Simulation summary

With r2SCAN, we obtain for CaTh4As6O24 (I-4m2) a mass density of 5.92 g/cm³, an energy above the convex hull of competing phases of 19 meV/atom and a cohesive energy Ec of 5.65 eV atom⁻¹. Calculations on AgNa2As (Pnma) with r²SCAN+rVV10 yield a mean atomic volume of 22.6 A^3/atom. In the lab, AgNa2As (C2221) shows a volume of 22.60 Å³/atom (diffraction). Calculations on Zn2Ir4CoSiB2 (P4/mbm) with r2SCAN yield a rigidity modulus of 107 GPa and a modulus of elasticity of 283 GPa. Calculations on In4AlAs5 (I-4) with HSE06 yield a magnetization M of 0.00 μB/atom. Calculations on Tl2ZnB2O5 (C2) with r2SCAN yield a mass density of 5.88 g/cm³, an energy above the convex hull of competing phases of 35 meV/atom and a cohesive energy Ec of 5.09 eV atom⁻¹. With r2SCAN, we obtain for YGe (Cmcm) a rigidity modulus of 36 GPa and a modulus of elasticity of 93 GPa. Calculations on TaZr2Mg2NaN6(0 0 1) surface (Fddd) with r2SCAN yield an E_surf of 1.24 J/m^2. Calculations on Mn2Ta2SiP(1 2 1) surface (Pmc21) with r²SCAN+rVV10 yield an E_surf of 2.50 J/m^2.